Simulation summary

anorpiment (arsenic trisulfide), Cd_{As} center by r2SCAN+rVV10, against HSE06's band edges → donor ionization energy 1.66 eV, acceptor ionisation energy (EA − EV) 0.98 eV, deepest defect transition level, from the nearer of the VBM and CBM 0.98 eV, defect-related photoluminescence (PL) peak energy 1.38 eV, classical carrier capture barrier ΔEb 0.64 eV
delta-TiH2 (Fm-3m), no spin by r2SCAN meta-GGA → V/N 7 Å³/atom; vs measured: TiH2 (Fm-3m): volume 7.42 Å³/atom (diffraction)